LaIr₃B₂ (P6/mmm, No. 191); r²SCAN; lattice parameter a 5.555 Å; cell length c 3.118 Å; calculated density 14.69 g cm⁻³; ⟨dNN⟩ 2.384 Å; avg. distance from La to its 20 NNs 3.185 Å [lab value: a = 5.543, c = 3.116 Å (diffraction)]
Fe₂CoNi (P4/mmm, No. 123), Ga(Co), 12.5% Ga; GGA-PBEsol; lattice parameter a 3.522 Å; cell length c 3.486 Å; mean dopant–neighbour distance over the 12 closest atoms 2.514 Å; ΔV_atom/V_atom 0.236 %